ScRhZn4 (F-43m), neutral rhodium monovacancy, cell size N_atoms = 24
functional: r²SCAN+D3(BJ)-ATM
remark: doubtful
net μ_spin per cell: 1 μ_B

Sc4Ga3Ge (Pmm2), tin-for-gallium substitution (site 1 of 3), substituted fraction x = 1/12
functional: rev-vdW-DF2
DOS within ~0.4 eV of EF: 0.727 states/eV per atom

HfTaS2Se2 (Cm), nanosheet, 1 layer thick
functional: optB88-vdW
DOS within ~0.2 eV of EF: 0.384 states/eV per atom

filled skutterudite Co4SnSb12, rhodium-for-cobalt substitution, substituted fraction x = 1/8
functional: DFT-HSE06
DOS within ~0.4 eV of EF: 0.242 states/eV per atom

BiGaTeO6 (P312), germanium-for-gallium substitution, substituted fraction x = 1/6
functional: DFT-r2SCAN
length of lattice vector a: 5.169 Å
c lattice constant: 5.034 Å
⟨dNN⟩ (dopant site, 6-fold coordination): 1.905 Å
per-atom volume change ΔV/V0: 0.720 %

RhPt3 (Fmmm)
functional: DFT-PBEsol
DOS within ~0.4 eV of EF: 1.565 states/eV per atom
Hill-averaged shear modulus GH: 97.42 GPa
Hill Young's modulus EH: 262.9 GPa
Poisson's ratio (Voigt–Reuss–Hill average): 0.349
polycrystalline longitudinal sound velocity: 4.644 km s⁻¹
transverse wave speed cT in a polycrystalline solid: 2.235 km s⁻¹
experiment: RhPt3 (alloy, Fm-3m): Young's modulus 201.3 GPa (compiled from Darling)

ordered HfPtSe1.5Te2.5 (Cm), antimony-for-tellurium substitution (site 4 of 5), 20% Sb-doped
functional: HSE12s
DOS within ~0.4 eV of EF: 0.186 states/eV per atom

dizinc titanate (P4_322), boron-for-zinc substitution (4-fold site), substituted fraction x = 1/8
functional: DFT (LDA)
remark: doubtful
net μ_spin per cell: 0.000 μ_B
maximum spin magnetic moment on a single atom: 0.000 μ_B

(11-20)-oriented β-strontium carbodiimide surface, 3.9 Å thin film
functional: DFT-HSE06
computed minimum direct band gap: 4.079 eV

FePt4Ni3 (I4/mmm)
functional: PET-OMat-S (machine-learned potential)
frequency of the lowest Γ-point optical mode (negative values denote imaginary frequencies): 78.60 cm⁻¹

Y9Sn3PTe5 (C2), pair in the far arrangement
functional: DFT-r2SCAN
remark: doubtful: the reference from which the result counts may be unsound
pair interaction energy (negative = attractive): 0.038 eV

(001)-oriented RbZnI3 surface (C2/m), 11.7 Å thin film
functional: DFT-PBEsol
EA: 2.50 eV